Simulation summary

rock-salt cadmium telluride, -4.5% biaxial strain in (001), no Poisson relaxation | MACE-MPA-0 (machine-learned potential) | ΔE vs. the undeformed cell 46.20 meV atom⁻¹ | average in-plane stress (tensile positive) -6.605 GPa
FeVP$_{2}$O$_{8}$ [P2$_{1}$/m] | PBE+U | largest on-site spin moment 4.330 μ_B
HfO2 [Pca21], -1% uniaxial strain along [100] | GGA-PBEsol (remark: without LO-TO splitting) | highest Γ-point phonon frequency 738 1/cm [expt.: unstrained HfO2 (monoclinic, P21/c): highest zone-centre phonon 774 cm⁻¹ (highest Raman-active mode, Raman spectroscopy)]
Al$_{3}$Cr [Pm$\bar{3}$m] | r²SCAN | DOS within ~0.2 eV of E$_{F}$ 0.304 states/eV per atom | mean carrier speed at the Fermi energy 6.880 10⁵ m/s | near-E$_{F}$ spin polarization -1.18 % | largest on-site spin moment 3.064 μ_B
W$_{4}$K$_{3}$O$_{12}$ [Im$\bar{3}$m] | LDA (remark: doubtful: it includes the strain energy of another functional's geometry) | E$_{form}$ -2.66 eV per atom
In$_{3}$Si$_{6}$N$_{11}$ [P4bm] | GFN1-xTB (tight binding) | V/N 13.8 Å^3/atom
ScPbPBr2 [P-6m2], at 4.5 GPa | HSEsol | calculated bandgap 1.03 eV
vanadium disulfide, isolated sheet | r²SCAN (remark: doubtful) | E$_{vac}$ − E$_{CBM}$ 5.64 eV
Hf2SSe2Te [P3m1], at 1 GPa | rev-vdW-DF2 | calculated bandgap 0.00 eV
Bi$_{3}$SbSeTe$_{5}$ [Cm], (100) in-plane biaxial strain of -1% | HSE06@PBE | calculated bandgap 0.45 eV
SnTaTe$_{4}$, isolated sheet | r²SCAN | lowest optical phonon frequency at Γ (imaginary shown as negative) -32.24 1/cm
NiIrSr$_{2}$O$_{6}$ [I4/m] | PBE+U | largest on-site spin moment 1.810 μ_B
zinc-blende copper(I) chloride [F$\bar{4}$3m], under uniaxial strain of +2% in the [001] direction | GFN1-xTB (tight binding) | V/N 20.9 Å^3/atom [expt.: unstrained CuCl (F-43m): volume 19.90 Å³/atom (diffraction)]
bcc nickel | GGA-PBEsol | volumetric mass density 9.332 g/cc | mean NN distance 2.385 Å | lattice parameter a 2.754 Å | Ni-site bond length averaged over the 8 nearest neighbours 2.385 Å [expt.: Ni (Fm-3m): density 8.8 g/cm³; Ni (Im-3m): a = 2.82 Å (film, 3.5 nm, grazing-angle XRD)]
AlScN$_{2}$ [R3m], +1.5% biaxial strain in (10$\bar{1}$0), no Poisson relaxation | GGA-PBEsol | lowest optical phonon frequency at Γ (imaginary shown as negative) 163.1 1/cm | ε$_{∞}$ (isotropic average) 6.032 | isotropically averaged refractive index n(λ → ∞) 2.456
Zr$_{2}$CN [C2/m], [010] axis strained by -2.4%, remaining dimensions unchanged | revPBE | DOS within ~0.4 eV of E$_{F}$ 0.276 states/eV per atom
InScBN$_{3}$ [P3m1] | GGA-PBEsol | harmonic average of the effective mass of holes over crystal directions 0.641 m_e
TiSiO4 [Cmmm], +0.5% biaxial strain in the (001) plane | GGA-PBE | V/N 9.4 Å^3/atom
GeSi$_{2}$C$_{2}$Sn [P3m1], under uniaxial strain of -0.8% in the [11$\bar{2}$0] direction | r²SCAN | DOS within ~0.4 eV of E$_{F}$ 0.097 states/eV per atom | ΔE vs. the undeformed cell 0.589 meV atom⁻¹ | uniaxial stress (tension positive) -1.522 GPa
CoSbO3 [P4mm], -1.6% biaxial strain in the (001) plane | rev-vdW-DF2 | largest on-site spin moment 2.504 μ_B | ΔE vs. the undeformed cell 4.853 meV atom⁻¹ | average in-plane stress (tensile positive) -3.853 GPa
Ga2AlN3 [Imm2], +1% uniaxial strain along [010] | r²SCAN | d$_{max}$ from Al to its first coordination shell 1.895 Å | average strain perpendicular to the loading direction -0.247 %
Bi2Sc2Se3Te3 [Cm], at 1.5 GPa | PBE+D3(BJ) | V/N 26.8 Å^3/atom
WZrS4 [P1] | GGA-PBE | V/N 28.0 Å^3/atom
InAg [P$\bar{6}$m2] | RPBE (remark: without LO-TO splitting) | highest Γ-point phonon frequency 138 1/cm
cubic perovskite lanthanum aluminate | PET-OMAD-S (machine-learned potential) | V/N 10.9 Å^3/atom [expt.: volume 11.08 Å³/atom (diffraction)]
AgNiCu$_{2}$ [F$\bar{4}$3m] | r²SCAN | DOS within ~0.2 eV of E$_{F}$ 0.426 states/eV per atom | mean carrier speed at the Fermi energy 6.179 10⁵ m/s
Sn3GeO4 [Cm] | LDA | calculated bandgap 1.27 eV
SnAg$_{2}$Li [Pm$\bar{3}$m] | MACE-MPA-0 (machine-learned potential) | incompressibility 55 GPa
NaCl-type lithium hydride, (111) in-plane biaxial strain of -3% | GW (G0W0 from PBE) | calculated bandgap 4.77 eV
platinum disulfide [P$\bar{3}$m1], (0001) in-plane biaxial strain of +2% | GFN1-xTB (tight binding) | ΔE vs. the undeformed cell 1.590 meV atom⁻¹ | average in-plane stress (tensile positive) 0.990 GPa
Rb2AgSbCl6 [Fm-3m], on the lattice of Cs2AgSbCl6 | GGA-PBEsol (remark: without LO-TO splitting) | highest Γ-point phonon frequency 270 1/cm
VCr$_{2}$As$_{2}$I$_{2}$ [C2/m] | GGA-PBEsol | net magnetic moment μ 1.26 μB per atom